compound & space group & case & functional & remark & result & measured \\
\hline
tungsten disilicide (WSi$_2$) & Immm & neutral vacant Si site (Va$_\text{Si}$), 27-atom simulation cell, -0.5% equibiaxial strain parallel to (100) & PBEsol & - & density of states within about 0.4 eV of the Fermi level 0.329 states/eV per atom & - \\
NbRu$_3$ & P4/mmm & substitutional Cu impurity at the Ru site (Cu$_\text{Ru}$) (site 2 of 2), 16.7% Cu-doped, under -1.6% (001) epitaxial strain & PBEsol & - & density of states within about 0.4 eV of the Fermi level 0.943 states/eV per atom & - \\
MnNiSe2 & R3m & - & rev-vdW-DF2 & - & volume 19.6 Å³ per atom & - \\
VMo$_3$S$_8$ & Pm & - & r²SCAN+D3(BJ) & - & formation energy -0.91 eV per atom & - \\
ordered Li$_2$Si$_{0.5}$Ge$_{0.5}$O$_3$ & Cm & - & PBEsol & - & longitudinal speed of sound in a polycrystal 6.714 km/s; transverse speed of sound in a polycrystal 3.855 km/s; elastic Debye temperature 587.4 K & - \\
ordered Si$_{2.5}$Ge$_{0.5}$C$_2$ & Cm & - & rev-vdW-DF2 & - & density of states within about 0.4 eV of the Fermi level 0.093 states/eV per atom & - \\
NaLaOSe & R3m & substitutional Cl impurity at the Se site (Cl$_\text{Se}$), substituted fraction x = 1/13 & PBE & - & computed widest gap near the Fermi level 1.962 eV; computed gap between filled and empty levels 0.000 eV & - \\
wurtzite cadmium sulfide & - & (11$\bar{2}$0)-oriented surface, t$_{film}$ = 4.1 Å & HSE06@PBE & - & electron affinity 3.52 eV & CdS (P63mc): electron affinity = 4.8 eV (single crystal, photoemission) \\
WMoSi4 & Cmme & - & PBEsol & - & volume 13.4 Å³ per atom & - \\
Sn$_2$PtS$_3$Se$_3$ & Cm & atomically thin sheet, layer number N = 1 & PBE & - & computed band gap 1.08 eV & - \\
Sb2Se3 & Pnma & sheet, 2 layers & RPBE+D3(BJ) & - & electron affinity 4.26 eV & Sb2Se3 (Pnma): electron affinity = 4.15 eV \\
Rb$_2$N$_2$O$_3$S$_3$ & Pm & - & AM05 & - & computed band gap 1.12 eV & - \\
NaI & - & (110) film, about 11 Å thick & PBEsol+D3(BJ) & - & electron affinity 2.03 eV & - \\
indium arsenide (InAs) & - & (110) thin film, ~9 Å thick, outermost As replaced by P & PBEsol & - & electron affinity 4.25 eV & - \\
PtNiSi$_2$ & - & (110) thin film, ~9 Å thick, outermost Ni replaced by Co & PBEsol & - & work function 5.02 eV & - \\
ordered Sc$_{0.5}$In$_{0.5}$N & P4/mmm & (110)-oriented surface, t$_{film}$ = 11.3 Å & LDA & - & ionization energy 4.08 eV & - \\
vanadium nitride (VN) & P6$_3$/mmc & neutral vacant vanadium site (Va$_\text{V}$) (site 2 of 2), 32-atom supercell, N-rich conditions & PBE & - & formation energy 1.21 eV & - \\
In$_3$Ga$_3$Se$_4$Te$_2$ & Cm & - & revPBE+D3(BJ) & - & electron effective mass 0.09 electron masses & - \\
In2GaSb3 & Imm2 & (100) surface, 6.8 Å film & AM05 & doubtful: it includes the strain energy of another functional's geometry & surface energy 0.45 J/m² & - \\
ordered TiGe$_{0.75}$Si$_{1.25}$ & C2 & neutral vacant Ti site (Va$_\text{Ti}$) (site 2 of 3), 36-atom cell, chemical potentials of the pure elements & r2SCAN & - & formation energy 3.70 eV & - \\
iron monosilicide (FeSi) & P6$_3$/mmc & - & PBE & - & lattice constant a 2.753 Å; lattice constant c 7.035 Å; density 6.036 g/cm³; mean distance to the nearest neighbour 2.371 Å; shortest distance between two atoms 2.371 Å & FeSi (P213): density = 6.1 g/cm³ (300 K) \\
cubic magnesium phosphide & - & substitutional Te impurity at the P site (Te$_\text{P}$) (site 1 of 2), substituted fraction x = 1/16 & PET-OMat-S (machine-learned potential) & - & substitution energy 0.36 eV & - \\
ordered Sc$_{0.5}$Al$_{0.5}$N & R$\bar{3}$m & (11$\bar{2}$0)-oriented surface, t$_{film}$ = 4.6 Å & PBE & - & computed smallest direct gap 0.296 eV & - \\
magnesium metagermanate (MgGeO$_3$) & C2/m & - & rigid-ion Morse (force field) & - & volume 10.7 Å³ per atom & MgGeO3 (C2/c): volume = 10.88 Å³/atom (293 K, diffraction) \\